First-principles data

* orthorhombic perovskite LaScO3, -1% (001) biaxial strain: HSEsol calculated band gap 5.8 eV; vs expt.: unstrained LaScO3 (Pnma): band gap 6.0 eV (onset of optical conductivity)
* AgLiH2O2 (Pm), under 16 GPa: RPBE (remark: doubtful: the gap is so narrow that the bands may be crossed or inverted) calculated band gap 0.1 eV
* Pt2GeSi (Pmc21): RPBE calculated band gap 0.0 eV
* ZnSiO3 (C2/m), uniaxially strained by +2% along [010]: HSE06@PBE calculated band gap 4.5 eV
* Mg3P2 (Pn-3m): HSE06@PBE calculated band gap 1.8 eV; vs expt.: Mg3P2 (Ia-3): band gap 1.6 eV (approximate value)
* TiO2 (P4_2/nmc): r²SCANh calculated band gap 3.7 eV; vs expt.: TiO2 (phase not stated): band gap 3.0 eV (bulk)
* AlBN2 (P-3m1), under 2 GPa: PBEsol+D3(BJ) calculated band gap 1.7 eV
* MoPC (Pmm2): revTPSS calculated band gap 0.0 eV